DFT results

Calculations on an ultrathin sheet of Pt3 S8 Sn1 with r²SCAN yield a calculated widest gap near the Fermi level of 1.695 eV and a calculated gap between filled and empty levels of 1.695 eV.

With HSE, we obtain for As4 B1 Ga1 In2 [No. 6] a calculated widest gap near the Fermi level of 0.291 eV and a calculated gap between filled and empty levels of 0.291 eV.

With DSH, we obtain for Au substituting for Hg (site 2 of 2) in MgHgSe2 [P1] (25% Au) a calculated widest gap near the Fermi level of 1.301 eV, a calculated gap between filled and empty levels of 1.301 eV, a net spin moment of the cell of 1 μB and a largest spin moment on one atom of 0.339 μB.

With DFT-LDA, we obtain for wurtzite ZnSe [No. 186] a calculated widest gap near the Fermi level of 1.107 eV and a calculated gap between filled and empty levels of 1.107 eV. In the lab, it shows a band gap of 2.8 eV (wurtzite).

With DD-r2SCANH, we obtain for Zr_Te (6-fold site) in O9 Te4 [No. 148] (1 out of 8) a calculated widest gap near the Fermi level of 2.963 eV, a calculated gap between filled and empty levels of 0.000 eV, a net spin moment of the cell of 1.998 μB and a largest spin moment on one atom of 0.154 μB.

Calculations on Pb3Cd3S4Se2 [Cm] with HSE yield a calculated widest gap near the Fermi level of 1.720 eV and a calculated gap between filled and empty levels of 1.720 eV.

Calculations on Si substituting for C (site 2 of 2) in LiC2O2 [C2/m] (1 in 20) with PBE0 yield a calculated widest gap near the Fermi level of 3.775 eV and a calculated gap between filled and empty levels of 3.775 eV.

With HSE, we obtain for AgTe3I [Pmna] a calculated widest gap near the Fermi level of 1.900 eV and a calculated gap between filled and empty levels of 1.900 eV.

With M05, we obtain for neutral V_Al (next to 4 P) in Al3 Ga1 P3 Sb1 [No. 156] (32-atom supercell) (remark: doubtful: the run may have ended in a false, metastable or unconverged electronic or spin state) a calculated widest gap near the Fermi level of 0.590 eV, a net spin moment of the cell of 0.500 μB and a largest spin moment on one atom of 0.101 μB.

Calculations on Re_Mg in spinel Mg2SiO4 (1 out of 8) with DD-r2SCANH (remark: doubtful) yield a calculated widest gap near the Fermi level of 4.001 eV. As measured, undoped Mg2SiO4 (forsterite, Pnma) has a band gap of 7.8 eV.

Calculations on Te_S (4-fold site) in Ag1 Al1 S2 [No. 156] (Te doping level: 5.56%) with SCAN+rVV10 yield a calculated widest gap near the Fermi level of 1.791 eV and a calculated gap between filled and empty levels of 1.791 eV. In experiments on undoped Ag1 Al1 S2 (I-42d), the band gap is 3.13 eV (single crystal, room-temperature gap).

With LC-ωPBE, we obtain for a neutral N vacancy (next to 4 Ga) in Ga2Al3N5 [I-4m2] (50-atom cell) (remark: doubtful) a calculated widest gap near the Fermi level of 5.880 eV. Experimentally, Ga2Al3N5 (alloy, P63mc) has a band gap of 5.0 eV (film, 10 K, band-edge photoluminescence peak).

Calculations on a neutral Ca vacancy (site 2 of 2) in Ca4Mg3H14 [P31m] (63-atom cell) with r²SCAN yield a calculated widest gap near the Fermi level of 3.585 eV and a calculated gap between filled and empty levels of 0.000 eV.

With rVV10, we obtain for ordered SiS0.5Se1.5 [No. 8] a calculated widest gap near the Fermi level of 1.528 eV and a calculated gap between filled and empty levels of 1.528 eV.

Calculations on H_O (site 1 of 3) in Ga2 Ge1 O4 [No. 40] (1 out of 24) with r2SCAN0 yield a calculated widest gap near the Fermi level of 2.349 eV, a calculated gap between filled and empty levels of 2.340 eV, a net spin moment of the cell of 1 μB and a largest spin moment on one atom of 0.082 μB.

With HSE12, we obtain for Zn_Al (site 2 of 2) in Al4 Mg1 O7 [No. 15] (1 out of 16) a calculated widest gap near the Fermi level of 4.867 eV, a calculated gap between filled and empty levels of 1.041 eV, a net spin moment of the cell of 1 μB and a largest spin moment on one atom of 0.530 μB.